How well do first-principles methods describe monoclinic NaHO?

Volume. Calculations give 11.27 Å³/atom with SevenNet-0 (machine-learned potential), 10.19 Å³/atom with PBE+D3(BJ), 10.14 Å³/atom with PET-MAD-S 1.6 (machine-learned potential), 11.23 Å³/atom with DFT-PBE, 10.17 Å³/atom with r2SCAN+D4, 11.03 Å³/atom with hybrid DFT (HSE06), 10.36 Å³/atom with PET-OMAD-S (machine-learned potential), 11.25 Å³/atom with PET-OMat-S (machine-learned potential), 10.88 Å³/atom with AM05, 10.41 Å³/atom with DFT-PBEsol, 10.07 Å³/atom with SevenNet-0+D3(BJ) (machine-learned potential), 10.31 Å³/atom with DFT (r2SCAN) and 9.492 Å³/atom with DFT (LDA). Measurements give 10.98 Å³/atom (diffraction).